PET-OMAD-S (machine-learned potential) gives Ta2O5 [Cmmm] (+3% biaxial strain in the (001) plane) an atomic volume of 14.6 Å³ per atom. In the lab, unstrained Ta2O5 (Pmmm) shows a volume of 12.73 Å³/atom (diffraction).